DFT results

formula, symmetry, system, theory, result, measured
cubic Pb2MgTeO6, Fm-3m, -, TPSS, volume per atom 12.7 Å^3/atom, volume 12.72 Å³/atom (diffraction)
orthorhombic SnCu2Au, Pmmn, -, r2SCAN, lattice parameter along the a axis 4.388 Å; lattice constant b 5.838 Å; c lattice constant 4.918 Å; ρ_calc 11.67 g/cc; mean NN distance 2.699 Å; min. Sn–1NN distance 2.759 Å, -
tetragonal Mo3Ta3N4, P4mm, "ε_[110] = +1%, uniaxial", PBE, volume per atom 11.8 Å^3/atom, -
LiNa2CuSe2, P-6m2, -0.5% biaxial strain in the (0001) plane, r2SCAN, strain energy 0.393 meV per atom; mean in-plane normal stress in the tension-positive convention -0.639 GPa, -